First-principles data

At the HISS+SOC level, the (100) surface of CaPtH4 (Immm) (9.6 Å film) shows an IP of 5.9 eV. At the HSE06@PBE level, a freestanding sheet of orthorhombic Sb2Se3 (Pnma) (layer count 2) shows an IP of 5.3 eV. As measured, Sb2Se3 (orthorhombic, Pbnm setting, Pnma) has an ionisation energy of 5.13 eV ((100) face, XPS valence band edge and secondary electron cut-off). At the r²SCAN level, GaAl2N3 (010) (Cc) (9.4 Å thick film) shows an IP of 5.9 eV. At the r²SCAN+D3(BJ) level, a freestanding sheet of Ga4TeSeS2 (Pm) (layer count 3) (remark: doubtful) shows an IP of 5.1 eV. According to r²SCAN, Cu2CdSiS2Te2 (110) (Fmm2) (8.6 Å thick film) has an IP of 5.4 eV. At the r²SCAN+D4 level, SrSiAs2O8 (100) (C2/m) (3.9 Å thick film) shows an IP of 6.3 eV. According to LDA+U, a neutral Bi vacancy in a sheet of NiBi2F8 (33-atom cell) (remark: doubtful) has an IP of 8.5 eV. According to r²SCAN, MgPb6S7 (001) (C2/m) (9.1 Å thick film) has an IP of 4.8 eV. According to HSE, In3GaP2Sb2 (11-20) (R3m) (8.6 Å thick film) has an IP of 5.3 eV. According to HSEsol, orthorhombic perovskite BiInO3 (010) (Pna21) (8.4 Å thick film) has an IP of 6.5 eV. At the HISS level, a freestanding sheet of MnS2O6F2 (P-3) (layer count 3) shows an IP of 8.7 eV. According to HSE, a freestanding sheet of LaH2Cl has an IP of 6.6 eV. At the WC level, a sheet of SnZnSeTe (remark: doubtful) shows an IP of 6.0 eV. According to GGA-PBEsol, the (0001) surface of hexagonal Gd2O3 (P-3m1) (5.8 Å film) has an IP of 5.9 eV. At the r²SCAN level, LaScNiS3 (010) (P21/m) (5.6 Å thick film) shows an IP of 3.8 eV. According to HISS, MgNiO3 (0001) (R-3) (18.0 Å thick film) (remark: doubtful: the cell may not be fully relaxed) has an IP of 9.3 eV. At the HISS level, the (100) surface of Cd2HgS2Se (Cmc21) (18.9 Å film) shows an IP of 6.5 eV. At the HSE level, MgCd3SSe3 (010) (Cm) (10.6 Å thick film) shows an IP of 6.5 eV. At the HSE level, AgBS2 (001) (C2/c) (4.6 Å thick film) shows an IP of 6.9 eV. At the HSE12 level, NaO2Cl (100) (C2/c) (8.7 Å thick film) shows an IP of 6.5 eV. According to HSE, ordered In0.2Al0.8P (100) (I-4) (13.1 Å thick film) has an IP of 5.5 eV. According to optB88-vdW, the (010) surface of Ba2AlSiP (P21/m) (17.3 Å film) has an IP of 3.1 eV. According to HSE06+D3, a freestanding sheet of ordered Zr0.75Ti0.25S2 (R-3m) (layer count 3) has an IP of 6.9 eV. At the LDA level, ordered PbSe0.8Te0.2 (100) (I4/mmm) (8.7 Å thick film) shows an IP of 4.9 eV. According to GGA-PBEsol, Ba2PN3 (001) (P-1) (6.3 Å thick film) has an IP of 1.4 eV. At the HSE level, the (010) surface of Rb2CaZn2Se4 (C2/m) (6.2 Å film) shows an IP of 4.0 eV. According to r²SCAN, the (100) surface of NbVO5 (P4/nmm) (13.5 Å film) has an IP of 7.9 eV. According to r²SCAN, ordered Si0.5Sn0.5 (001) (I213) (3.6 Å film with H-terminated surfaces) has an IP of 4.9 eV. At the r²SCAN+D3(BJ) level, a sheet of Hf3Se4Te2 (C2/m) (1 layer) shows an IP of 5.2 eV. At the r²SCAN level, a Cl dopant on a Se site (site 2 of 2) in a sheet of Mo4S5Se2Te (1/8 substitution) (remark: doubtful) shows an IP of 4.4 eV. According to optB88-vdW, ordered Rb0.5Li0.5Br (001) (Immm) (7.7 Å thick film) has an IP of 6.3 eV. At the rVV10 level, a freestanding sheet of ZrS2I2 (P-1) (1-layer-thick film) shows an IP of 6.2 eV.